DFT results

We ran rigid-ion Morse (force field) on CoO (I-4m2) (remark: doubtful) and found that its volume is 12.0 A^3/atom. Measurements on CoO (Fm-3m) find a volume of 9.65 Å³/atom (diffraction).

We ran AM05 on orthorhombic La3NbO7 (Cmcm, no. 63) and found that its calculated Eg is 2.90 eV. In the lab, La3NbO7 (phase not stated) shows a band gap of 3.9 eV (powder).

When orthorhombic NiSi (Pmmn, no. 59) (4 GPa) is calculated with MACE-MPA-0 (machine-learned potential) (remark: doubtful: it relaxed to a cell whose proportions differ from the given one's by over 8%), the volume is 11.3 A^3/atom. In experiments on NiSi (Pnma) at ambient pressure, the volume is 12.10 Å³/atom (diffraction).

We ran PBEsol on monoclinic FeOsBi2I2 (P2/m, no. 10) ((100) biaxial strain, ε = -1.5%) and found that its D(E) averaged from about 0.2 eV below to about 0.2 eV above EF is 0.678 states/eV per atom, its spin polarisation near the Fermi level is -18.77 %, its largest single-site spin moment (m_max) is 0.418 μ_B, its E(ε) − E(0) is 4.743 meV/atom and its average in-plane stress (tensile positive) is -2.067 GPa.

When monoclinic Hf2VC3 (C2/m, no. 12) is calculated with PBE, the smallest first-neighbour distance of vanadium is 2.124 Å and the longest V–neighbour distance in the first coordination sphere is 2.231 Å.

When rhombohedral Cu2TiSnO6 (R3, no. 146) is calculated with PBEsol, the heat of formation is -1.57 eV per atom.

When CuP2 (P21/c) (+1% biaxial strain in the (010) plane) is calculated with LDA, the calculated Eg is 0.75 eV. Experimentally, unstrained CuP2 (P21/c) has a band gap of 1.51 eV (optical absorption edge at room temperature).

When tetragonal Fe2Ni (I4/mmm, no. 139) (1.5 GPa) is calculated with PBEsol, the net magnetic moment μ is 1.77 μB per atom.

We ran PBE on tetragonal HfZr2VN4 (P4mm, no. 99) ((001) biaxial strain, ε = -1%) and found that its strain perpendicular to the (001) plane is 0.455 %.

We ran SCAN on rhombohedral ordered Zr0.8Hf0.2N (R-3m, no. 166) and found that its D(E) averaged from about 0.2 eV below to about 0.2 eV above EF is 0.315 states/eV per atom.

We ran LDA on RbO (Fm-3m) and found that its D(E) averaged from about 0.2 eV below to about 0.2 eV above EF is 2.808 states/eV per atom, its mean carrier speed at the Fermi energy is 1.813 10⁵ m/s and its energy per atom referenced to the P-62m structure is 639.1 meV/atom.

We ran PBE on monoclinic ordered Ba0.5Ca0.5Mg2Bi2 (P2/m, no. 10) (remark: doubtful: it includes the strain energy of another functional's geometry) and found that its heat of formation is -0.58 eV per atom.